Computed values

PBE+D3(BJ) run on S3SeV2 (space group No. 156), on the lattice of Hf2S3Se finished: average nearest-neighbor distance = 2.482 angstrom, ⟨d⟩ from the V site to its 6 NNs = 2.496 angstrom
GGA-PBEsol run on Bi2GeTe4 (space group No. 119) (remark: without LO-TO splitting) finished: highest optical phonon frequency at Γ = 104 cm-1 [experiment: Bi2GeTe4 (R-3m): highest zone-centre phonon 152 cm⁻¹ (single crystal, 300 K, Raman scattering)]